* tetragonal YNi4Si2 (space group #136): DFT (r2SCAN) volume 13.2 Å³/atom
* tetragonal Ta4Co4Si7 (space group #139): DFT (r2SCAN) total magnetic moment per atom 0.00 μ_B/atom
* monoclinic Mn2O3 (dimanganese trioxide) (space group #14): DFT (r2SCAN) density 4.94 g/cm^3, atomisation energy per atom 5.01 eV/atom; vs expt.: Mn2O3 (Ia-3): cohesive energy 2267.9 kJ/mol (298.15 K, atomisation enthalpy at 298 K); Mn2O3 (phase not stated): density 4.9 g/cm³
* monoclinic Pd3BrCl5 (space group #8): r2SCAN+rVV10 heat of formation -0.62 eV/atom
* orthorhombic PbCoF8 (space group #65): r2SCAN+U heat of formation -1.85 eV/atom
* tetragonal EuNbO2N (space group #123): DFT (r2SCAN) density 7.38 g/cm^3, formation energy with respect to competing phases 63 meV/atom, atomisation energy per atom 6.30 eV/atom, N(EF) 0.31 per eV per atom
* tetragonal SrCu2Ge2 (space group #129): DFT (r2SCAN) density 6.49 g/cm^3, atomisation energy per atom 3.83 eV/atom, N(EF) 0.39 per eV per atom
* monoclinic Bi4Ge5Te11 (space group #8): r2SCAN+D4 heat of formation -0.15 eV/atom
* hexagonal BP (boron monophosphide) (space group #186): DFT (PBE) calculated minimum direct band gap 3.09 eV; vs expt.: BP (F-43m): smallest direct gap 4.25 eV (film, photo- and electroreflectance)
* rhombohedral MgSnF6 (magnesium hexafluorostannate) (space group #148): DFT (r2SCAN) total magnetic moment per atom 0.00 μ_B/atom
* Ba2CaPuO6 (space group P21/c): DFT (r2SCAN) heat of formation -3.12 eV/atom; vs expt.: Ba2CaPuO6 (phase not stated): formation enthalpy -3067.5 kJ/mol (single crystal, 298.15 K)
* ZrNbTe2I2 (space group Imm2): hybrid DFT (HSE06) calculated minimum direct band gap 1.11 eV
* CsAlF4 (space group I-42m): DFT (PBE) heat of formation -3.31 eV/atom
* tetragonal Ra11VO13 (space group #123): r2SCAN+U density 8.49 g/cm^3, formation energy with respect to competing phases 40 meV/atom, N(EF) 0.03 per eV per atom
* tetragonal K5Co3O8 (space group #82): r2SCAN+U (remark: the magnetic order is undecided) total magnetic moment per atom 0.38 μ_B/atom
* CaPtF6 (space group R-3): r2SCAN+U density 4.95 g/cm^3, formation energy with respect to competing phases -96 meV/atom; vs expt.: density 4.86 g/cm³ (LiSbF6 type, powder)